First-principles data

| Formula | Space group | Method | V/N [Å³/atom] | experimental value |
|---|---|---|---|---|
| Ga2AlAs3 | P3m1 | DFT (PBE) | 23.8 | - |
| Al2AsP | P-4m2 | RPBE | 22.6 | - |
| FeCoNi$_{2}$ | Pmm2, no. 25 | DFT (PBE) | 11.1 | - |
| ordered Mg$_{0.5}$Cd$_{0.5}$ | Amm2, no. 38 | PET-MAD-S 1.6 (machine-learned potential) | 20.9 | Mg0.5Cd0.5 (Pmma): volume = 21.31 Å³/atom (diffraction) |
| tetragonal WSi2 | I4/mmm | optB88-vdW | 13.8 | volume = 13.48 Å³/atom (diffraction) |
| bcc Ti | - | MACE-MPA-0 (machine-learned potential) | 17.0 | volume = 17.68 Å³/atom (298 K, diffraction) |
| B$_{8}$N$_{4}$AsP$_{3}$ | R3m, no. 160 | GFN1-xTB (tight binding) | 9.2 | - |
| HfGeSi$_{4}$N$_{8}$ | Pm, no. 6 | PET-OMat-S (machine-learned potential) | 12.0 | - |
| In$_{2}$Ga$_{4}$ScAlO$_{12}$ | P1, no. 1 | DFT (PBE) | 11.9 | - |
| TiCoSi | Pnma | DFT-LDA | 12.3 | - |
| In5GaAl2Sb8 | Imm2 | DFT-LDA | 31.6 | - |
| Sn3Ge5 | R3 | GFN1-xTB (tight binding) | 23.9 | - |